DFT results

WTaS3Te (space group P3m1, #156) by rev-vdW-DF2 → wavenumber of the lowest-lying optical phonon at the Brillouin zone centre (negative if imaginary) 16.09 1/cm
Al2TeSeAt2 (space group P-1, #2) by HSE06+D3(BJ) → formation energy per atom -0.76 eV per atom
AlGa2ScO6 (space group C2/m, #12) by HSE → computed minimum direct energy gap 3.591 eV
Zr2HfS2Se2Te2 (space group Cm, #8), +2.4% biaxial strain in the (001) plane by rVV10 → volume 28.4 Å³/atom
In6PAs4Sb (space group Pmm2, #25) by r²SCAN (remark: without LO-TO splitting) → ω_max(Γ) 298 1/cm
Ta3B4 (space group Immm, #71) by HSE03 → volume 10.3 Å³/atom; vs experiment: volume 10.30 Å³/atom (diffraction)
Al3Ru2Rh (space group P4/mmm, #123) by HSE → N(E) within ~0.2 eV of E_F 0.363 states/eV per atom
Mg3BAsO3 (space group P6_3/mmc, #194) by SevenNet-l3i5 (machine-learned potential) → elastic stiffness c11 57.28 GPa, elastic stiffness c12 189.3 GPa, elastic stiffness c13 16.95 GPa, elastic stiffness c33 88.50 GPa, elastic stiffness c44 11.75 GPa
Fe3Ge (space group Pm-3m) by HSE (remark: without LO-TO splitting) → ω_max(Γ) 296 1/cm
RbCuS (space group I4/mmm), started as I4/mmm by r²SCAN → average ε_∞ 3.288, n_avg (long-wavelength limit, mean over directions) 1.813, n_e − n_o -0.215
Fe2Pt2Co (space group I4mm, #107) by GGA-PBEsol → volume 12.8 Å³/atom
PtSrSe6 (space group P-1, #2) by PBEsol+SOC (remark: doubtful: it includes the strain energy of another functional's geometry) → formation energy per atom -0.48 eV per atom
Na2RbCsBrCl3 (space group Cm, #8) by PBEsol+D3(BJ) → volume 29.3 Å³/atom
Sn2Al2Se3S (space group Fmm2, #42), -1.5% uniaxial strain along [010] by HISS → computed band gap 0.00 eV
AgTl2GaF6 (space group P-3m1) by r²SCAN → computed minimum direct energy gap 3.809 eV
4H-SiC (space group P6_3mc, #186), started as P63mc by LC-ωPBE → computed band gap 8.11 eV; vs experiment: band gap 3.2 eV (4H, scanning tunnelling spectroscopy)